First-principles data

crystal & space group & case & lab value & theory & remark & result \\
\hline
Mg2HgZnS4 & R3m & - & - & PBEsol & - & mean electron mass 0.17 electron masses \\
U$_3$O$_8$ & No. 162 & sheared by +3.6% between the [1-100] and [11-20] axes & U3O8 (Amm2): band gap = 1.89 eV (film, UV-vis spectroscopy) & HSE06 & doubtful & theoretical band gap 0.58 eV \\